DFT results

Experiment gives SnSSe (alloy, P-3m1) a band gap of 1.59 eV (nanostructure, diffuse reflectance). GGA-PBEsol gives SnSSe (I4_1md) (+1.5% uniaxial strain along [110]) a computed bandgap of 0.48 eV. TM gives SnGeSi (Cm) (remark: doubtful: it includes the strain energy of another functional's geometry) a mixing energy relative to Ge2Si and Sn2Si in the Imma structure of 8.274 meV per atom. r2SCAN+rVV10 predicts that GeSe (Cmcm) has an electronic DOS in a window of about ±0.2 eV centered on the Fermi energy of 0.079 states/eV per atom. SOGGA gives Y2PdAg (Amm2) an electronic DOS in a window of about ±0.2 eV centered on the Fermi energy of 0.630 states/eV per atom and an avg. Fermi velocity vF of 4.201 10⁵ m/s.